When SmGaGe (#109) is calculated with DFT (r2SCAN) (remark: 4f moments left out), the net magnetic moment is 0.0 μB/atom.
We ran DFT (r2SCAN) on KMnInS3 (#160) and found that its density is 3.65 g/cm³ and its cohesive energy is 3.68 eV/atom.
We ran DFT (r2SCAN) on CeRh2Ge2 (I4/mmm) and found that its volume is 18 Å³/atom.
When cadmium pyroborate (#2) is calculated with r2SCANh, the formation energy is -2.1 eV/atom.
When CsAuSb (#12) is calculated with hybrid DFT (HSE06), the theoretical least direct gap is 0.41 eV.
When K2FeF4 (#139) is calculated with hybrid DFT (HSE06), the theoretical band gap is 3.6 eV.
We ran DFT (r2SCAN) on LaCuP (#194) and found that its density is 6.45 g/cm³, its cohesive energy is 4.87 eV/atom and its states at Fermi level is 0.75 per eV per atom.
We ran DFT (r2SCAN) on BiFeO3 (C2/c) and found that its formation energy is -1.5 eV/atom.
We ran DFT (r2SCAN) on SrTeI (#129) and found that its net magnetic moment is 0.0 μB/atom.
When Li3Cr5NbF18 (#150) is calculated with r2SCAN+U, the formation energy is -2.9 eV/atom.
We ran r2SCAN+rVV10 on silicon monophosphide (#166) and found that its density is 2.39 g/cm³, its energy above competing phases is -39 meV/atom and its cohesive energy is 4.35 eV/atom. Experiment gives SiP (Cmc21) a density of 2.4 g/cm³ (powder).
When K2HgIBr3 (#4) is calculated with r2SCAN+rVV10, the volume is 35 Å³/atom.
When LuIrGe (#189) is calculated with DFT (r2SCAN), the volume is 17 Å³/atom. Experimentally, LuIrGe (Pnma) has a volume of 17.65 Å³/atom (diffraction).
When MgB2O4 (P21/c) is calculated with DFT (r2SCAN), the net magnetic moment is 0.0 μB/atom.
We ran DFT (r2SCAN) on SrZn2As2 (#139) and found that its density is 5.62 g/cm³, its energy above competing phases is 78 meV/atom and its cohesive energy is 2.83 eV/atom.
We ran DFT (r2SCAN) on Mg2NI (P21/c) and found that its formation energy is -1.0 eV/atom.